First-principles data

HSE predicts that Mg2Hg5S7 (R3m) (+3% shear strain between [0001] and [1-100]) has a computed smallest direct gap of 0.990 eV, an energy relative to the unstrained cell of 1.155 meV/atom and a shear stress of 0.495 GPa. r2SCAN+rVV10 gives RbTlIn₂Cl₄ (P2/m, No. 10) a computed smallest direct gap of 2.267 eV. PBEsol+D4 gives K₂CaH₃F (Immm, No. 71) (+1% (001) biaxial strain) a computed smallest direct gap of 3.187 eV. r²SCAN predicts that Mg₂SnSiN₄ (I4̄2m, No. 121) (-3% strain applied along the [100] axis) has a computed smallest direct gap of 2.364 eV. r2SCAN+D3(BJ)-ATM predicts that ZnTiF6 (R-3) has a computed smallest direct gap of 4.622 eV. WC predicts that Sr₂PdO₄ (Cmmm, No. 65) has a computed smallest direct gap of 0.931 eV. Measurements on BaSi2 (Pnma) find a smallest direct gap of 1.39 eV (film, 500 nm, 295 K, direct absorption edge from photocurrent spectrum). WC predicts that orthorhombic BaSi2 (Pnma) (+1.6% biaxial strain in the (010) plane) has a computed smallest direct gap of 0.947 eV. When MgSiO3 (enstatite, Pbca) is measured, the band gap is 8.8 eV (300 K, normal-incidence specular reflectance). r²SCAN gives LiNbO3-type MgSiO₃ a computed smallest direct gap of 6.516 eV. GGA-PBEsol gives BeAg₂TiSe₄ (I4̄, No. 82) (pressure: 3 GPa) a computed smallest direct gap of 1.336 eV. r2SCANh predicts that ordered Ti₀.₂₅Zr₀.₇₅O₂ (I4̄2m, No. 121) has a computed smallest direct gap of 4.907 eV. sX-LDA gives InAu₂AsS₄ (P1, No. 1) a computed smallest direct gap of 1.848 eV. evGW0@r2SCAN gives CsBrF₂ (Pnnm, No. 58) a computed smallest direct gap of 8.251 eV. rMS-RPBEl gives AsAt₃ (R3̄, No. 148) (pressure: 1.5 GPa) a computed smallest direct gap of 1.567 eV. HSEsol+SOC gives SrGeF₆ (R3̄, No. 148) a computed smallest direct gap of 8.901 eV, a shear modulus (Hill average) of 10.68 GPa, a Young's modulus (Hill average) of 19.06 GPa, an elastic constant C11 of 18.86 GPa, an elastic constant C12 of -10.90 GPa and an elastic constant C13 of 4.06 GPa. AM05 gives wulfenite (PbMoO4) (I41/a) (at 12 GPa) a computed smallest direct gap of 2.101 eV. DD-RSH-CAM predicts that CsKAg₂ZrS₄ (P2, No. 3) (+2.4% biaxial (010) strain at constant perpendicular cell length) has a computed smallest direct gap of 4.440 eV. In experiments on HgSe (F-43m), the band gap is 0.0 eV (zero-gap material). HSE06+D3(BJ) predicts that cinnabar-type HgSe (P3221) has a computed smallest direct gap of 1.335 eV. rSCAN gives 3R-MoS₂ (R3m, No. 160) (-1% strain applied along the [11̄00] axis) a computed smallest direct gap of 1.945 eV. M06-2X predicts that ZnHgS2 (Pmn21) (+1.5% biaxial strain in the (001) plane, other dimensions held) has a computed smallest direct gap of 3.837 eV. QSGW predicts that K₂CaMgP₂ (P4̄m2, No. 115) has a computed smallest direct gap of 2.951 eV. MGGAC gives ordered MoS₁.₂Se₀.₈ (Cm, No. 8) a computed smallest direct gap of 1.494 eV. rVV10 gives Ga₃Al₃TeSe₂S₃ (P31m, No. 157) (+2% (0001) biaxial strain) a computed smallest direct gap of 0.744 eV. GGA-PBEsol gives CaFI (P4/nmm, No. 129) a computed smallest direct gap of 4.160 eV. Experiment gives unstrained ZnMoO4 (P2/c) a band gap of 3.17 eV (powder, diffuse reflectance). r²SCAN gives wolframite-type ZnMoO₄ (-4.5% biaxial (100) strain at constant perpendicular cell length) a computed smallest direct gap of 2.570 eV. HSE gives MgAl₂O₄ spinel (+1.2% strain applied along the [111] axis) a computed smallest direct gap of 7.075 eV. DD-PBE0 gives Rb₂Li₂ZnCdSe₄ (C222, No. 21) a computed smallest direct gap of 3.133 eV. GGA-PBEsol predicts that BaSrHf₃O₈ (Cm, No. 8) has a computed smallest direct gap of 4.295 eV. GGA-PBEsol gives ordered Mg₀.₅Hg₀.₅O (R3̄m, No. 166) a computed smallest direct gap of 2.320 eV. HSE predicts that 2H-YCuO₂ (P6₃/mmc, No. 194) (-0.8% (101̄0) biaxial strain) has a computed smallest direct gap of 4.072 eV. TASK predicts that MgCdZn₂Te₄ (R3m, No. 160) has a computed smallest direct gap of 2.413 eV. In the lab, unstrained CdSe (hexagonal, P63mc) shows a band gap of 1.74 eV. HSE predicts that wurtzite CdSe (P63mc) (-0.5% biaxial strain in the (11-20) plane) has a computed smallest direct gap of 1.576 eV. HSE predicts that KCuH2 (C2/m) (+2% uniaxial strain along [001]) has a computed smallest direct gap of 2.573 eV.